Computed values

With DFT (PBE), we obtain for a Bᵢ× center in rhombohedral CuIr (R3̄m) (32 atoms/cell) a density of states within about 0.4 eV of the Fermi level of 0.864 states/eV per atom.
With DFT (PBEsol), we obtain for cubic CN₃Ti₄ (Pm3̄m) a density of states within about 0.4 eV of the Fermi level of 0.356 states/eV per atom.
With optB88-vdW, we obtain for a Liᵢ× center in tetragonal Ge₃Sn (P4̄m2) (32 atoms/cell) a density of states within about 0.4 eV of the Fermi level of 0.161 states/eV per atom.
With rev-vdW-DF2, we obtain for a Ge(Al) center (site 1 of 3) in monoclinic Al₅Ni (C2/m) (3.33% germanium-substituted, +4.5% equibiaxial strain in (001) ∥ cubic {111}) a density of states within about 0.4 eV of the Fermi level of 0.397 states/eV per atom.
With DFT (PBE), we obtain for Na substituting for Zr in ZrTa4C5 (R-3m) (1 in 4) a density of states within about 0.4 eV of the Fermi level of 0.284 states/eV per atom.
With DFT (PBEsol), we obtain for an As(Ge) center (site 1 of 2) in monoclinic Ge₂Sn₃ (C2/m) (1 in every 12 substituted) a density of states within about 0.4 eV of the Fermi level of 0.226 states/eV per atom.
With DFT (PBEsol), we obtain for orthorhombic GeSi₃W₂ (Amm2) a density of states within about 0.4 eV of the Fermi level of 0.164 states/eV per atom.
Calculations on a neutral Sb vacancy (next to 4 Ga) in Ga2AlPSb2 (P3m1) (24-atom cell) with PW91 yield a density of states within about 0.4 eV of the Fermi level of 0.162 states/eV per atom.
With DFT (PBE), we obtain for monoclinic HfO₄W (Pc) a density of states within about 0.4 eV of the Fermi level of 0.363 states/eV per atom.
Calculations on L11 PtAg (R-3m) with r2SCAN meta-GGA yield a density of states within about 0.4 eV of the Fermi level of 0.397 states/eV per atom.
Calculations on hexagonal Nb₆Sn₆Y (P6/mmm) with PW91 yield a density of states within about 0.4 eV of the Fermi level of 0.439 states/eV per atom.
With optB88-vdW, we obtain for a C(N) center in rhombohedral Ca₂N (R3̄m) (8.33% C doping) a density of states within about 0.4 eV of the Fermi level of 0.354 states/eV per atom.
Calculations on trigonal AlCTiW (P3̄m1) with PW91 yield a density of states within about 0.4 eV of the Fermi level of 0.366 states/eV per atom.
Calculations on a V(P)× center in trigonal MoNiP₂ (P3̄m1) (biaxial ε_∥ = +0.8%, (0001) plane in the ordered lattice's basis, cell size 36 atoms) with DFT (PBEsol) yield a density of states within about 0.4 eV of the Fermi level of 0.391 states/eV per atom.
Calculations on tetragonal OSn with revPBE+D3(BJ) yield a density of states within about 0.4 eV of the Fermi level of 0.043 states/eV per atom.
With vdW-DF, we obtain for a Sb(Te) center in hexagonal NbSe₂Te₂W (P6̄m2) (12.5% Sb doping) a density of states within about 0.4 eV of the Fermi level of 0.414 states/eV per atom.
Calculations on F substituting for O (next to 2 Ti) in Ba2TiNbO6 (Cmmm) (1 in 18) with r2SCAN meta-GGA yield a density of states within about 0.4 eV of the Fermi level of 0.259 states/eV per atom.
With DFT (PBEsol), we obtain for β-tin-type InSb (I-4m2) (remark: doubtful) a density of states within about 0.4 eV of the Fermi level of 0.454 states/eV per atom.
Calculations on rock-salt CHf with DFT-LDA yield a density of states within about 0.4 eV of the Fermi level of 0.145 states/eV per atom, a shear modulus (Hill average) of 198.8 GPa, a Young's modulus (Hill average) of 478.3 GPa, an elastic constant C11 of 578.7 GPa, an elastic constant C12 of 112.8 GPa and an elastic constant C44 of 178.9 GPa. Experimentally, it has a shear modulus of 186 GPa (average shear modulus), a Young's modulus of 480 GPa (ceramic), a C11 of 500 GPa, a C12 of 114 GPa (B1 NaCl, 298 K) and a C44 of 180 GPa (B1 NaCl, 298 K).
Calculations on B substituting for C (site 3 of 3) in Hf3Nb2C5 (C2/m) (1 in 15) with DFT (PBEsol) (remark: doubtful: it relaxed to a cell whose proportions differ from the given one's by over 8%) yield a density of states within about 0.4 eV of the Fermi level of 0.275 states/eV per atom.
Calculations on orthorhombic AgCu₂Sn (Pmm2) with WC yield a density of states within about 0.4 eV of the Fermi level of 0.263 states/eV per atom.
With DFT (PBE), we obtain for tetragonal Na₂OSb₂Ti₂ (I4/mmm) a density of states within about 0.4 eV of the Fermi level of 0.483 states/eV per atom.
With DFT (PBEsol), we obtain for monoclinic AsGa₂In₂N₈Sc₃ (Pm) a density of states within about 0.4 eV of the Fermi level of 0.050 states/eV per atom.
Calculations on orthorhombic BCo₂Ni₂Y (C222) with TPSS (remark: doubtful) yield a density of states within about 0.4 eV of the Fermi level of 0.921 states/eV per atom, a spin polarisation near the Fermi level of -34.16 % and a largest spin moment on one atom of 0.562 μB.
With DFT (PBEsol), we obtain for orthorhombic Pd₃PtSi₄ (Cmc2₁) a density of states within about 0.4 eV of the Fermi level of 0.263 states/eV per atom.
Calculations on CdI2-type Br₂Fe (P3̄m1) with r2SCAN meta-GGA yield a density of states within about 0.4 eV of the Fermi level of 0.700 states/eV per atom, a spin polarisation near the Fermi level of -100 % and a largest spin moment on one atom of 3.487 μB. Measurements on it find an ordered moment of 3.9 μB (for Fe).
Calculations on tetragonal N₂SbTh₂ (I4/mmm) (at a (001) biaxial strain of -2%) with DFT (PBEsol) yield a density of states within about 0.4 eV of the Fermi level of 0.243 states/eV per atom.
Calculations on orthorhombic CN₂Ti₃ (Immm) with DFT-LDA yield a density of states within about 0.4 eV of the Fermi level of 0.346 states/eV per atom.
With DFT-LDA, we obtain for HfZrAl (Ima2) a density of states within about 0.4 eV of the Fermi level of 1.006 states/eV per atom.
Calculations on tetragonal Al₄CuPt (I422) with r2SCAN meta-GGA yield a density of states within about 0.4 eV of the Fermi level of 0.332 states/eV per atom.
Calculations on hexagonal N₃TaW₂ (P6̄m2) with optB88-vdW yield a density of states within about 0.4 eV of the Fermi level of 0.468 states/eV per atom.
Calculations on a Sb(Pt) center (next to 2 Se and 4 Te) in monoclinic Pt₅SSe₅Te₄ (Cm) (10% Sb doping) with PBE+D3(BJ) yield a density of states within about 0.4 eV of the Fermi level of 0.334 states/eV per atom.